Computed values

formula	symmetry	system	experimental value	method	remark	result
rhombohedral InGa3Te2Se2	R3m, rhombohedral	(0001)-plane biaxial strain: +0.5%	-	r²SCAN+D3(BJ)	without LO-TO splitting	top optical phonon 288 cm⁻¹
monoclinic FrAgCu2Se2	C2/m, monoclinic	-	-	r²SCAN+D3(BJ)-ATM	-	volume 31.3 Å³ per atom
C15 SrPt2	-	-	-	r²SCAN	-	energy of formation -0.95 eV per atom
hexagonal HfAlSi	P-62m, hexagonal	-	-	AM05	doubtful: it includes the strain energy of another functional's geometry	energy of formation -0.53 eV per atom
tetragonal ScAu4	I4/m, tetragonal	under uniaxial strain of +0.8% in the [110] direction	-	PET-OMat-S (machine-learned potential)	-	volume 18.1 Å³ per atom
rhombohedral Hf2TiCN	R3m, rhombohedral	-	-	GGA-PBEsol	-	energy of formation -1.20 eV per atom
LaSH	P63/mmc	-	-	HSE	-	energy of formation -1.80 eV per atom
cubic ZnS	-	under uniaxial strain of -3% in the [001] direction	unstrained ZnS (F-43m): volume = 19.09 Å³/atom (diffraction)	GGA-PBEsol	-	volume 19.0 Å³ per atom
rhombohedral V4Mo	R-3m, rhombohedral	external pressure of 8 GPa	-	GGA-PBEsol	without LO-TO splitting	top optical phonon 284 cm⁻¹
orthorhombic ordered YTe0.75Se1.25	Fmm2, orthorhombic	-	-	PET-MAD-S 1.6 (machine-learned potential)	-	elastic Debye temperature 227.9 K
rhombohedral PbReF6	R-3, rhombohedral	-	-	BEEF-vdW	doubtful: it includes the strain energy of another functional's geometry	energy of formation -2.27 eV per atom
Nb3Al2	P4/mbm	-	-	SOGGA	-	density of states within about 0.2 eV of the Fermi level 0.392 states/eV per atom
TaCo2Al	Fm-3m	-1.5% uniaxial strain along [110]	-	GGA-PBEsol	-	lowest optical phonon at the zone centre (negative if imaginary) 196.6 cm⁻¹
trigonal ordered GaTe0.75Se0.25	P3m1, trigonal	[0001], [11-20] shear strain component = +2.25%	-	r²SCAN+D3(BJ)	-	energy relative to the unstrained cell 0.380 meV/atom; shear stress 0.183 GPa
orthorhombic Ba2MnO3	Immm, orthorhombic	in the unit cell of Sr2MnO3	-	PET-OMat-S (machine-learned potential)	-	lowest optical phonon at the zone centre (negative if imaginary) -157.0 cm⁻¹
CuIn2SnBi	P3m1	-	-	OFR2	-	energy of formation 0.07 eV per atom
orthorhombic TbSc4	Fmmm, orthorhombic	-	-	PET-OMat-S (machine-learned potential)	-	elastic Debye temperature 247.1 K
tetragonal AlB2N2P	I-4m2, tetragonal	under uniaxial strain of +1.5% in the [110] direction	-	r²SCAN	-	lattice constant a 2.997 Å; lattice constant c 12.59 Å; density 3.160 g/cm³; mean distance to the nearest neighbour 1.780 Å; shortest distance from B to its first shell of neighbours 1.727 Å; longest distance from B to its first shell of neighbours 1.909 Å
tetragonal Sr2TiNbO6	I4/m, tetragonal	-	-	AM05	-	density of states within about 0.2 eV of the Fermi level 0.211 states/eV per atom
cubic GeS2	Pa-3, cubic	-	GeS2 (P21/c): formation enthalpy = -125 kJ/mol (at 298 K, by fluorine bomb calorimetry)	optB88-vdW	doubtful: it includes the strain energy of another functional's geometry	energy of formation -0.08 eV per atom
tetragonal Ti2PdCu	P4/mmm, tetragonal	-	-	HSE	-	calculated band gap 0.00 eV
orthorhombic ordered In0.25Ga0.75As	Pmm2, orthorhombic	-	In0.25Ga0.75As (alloy, F-43m): band gap = 1.18 eV (film, strained on GaAs, optical measurement)	GGA-PBEsol	doubtful: the gap is so narrow that the bands may be crossed or inverted	calculated smallest direct gap 0.073 eV
HgMg2ZnSeTe3	Amm2	-	-	MACE-MPA-0 (machine-learned potential)	-	volume 32.2 Å³ per atom
orthorhombic Hg3SSe2	Cmc2_1, orthorhombic	-	-	PET-OMat-S+D3(BJ) (machine-learned potential)	-	bulk modulus 49 GPa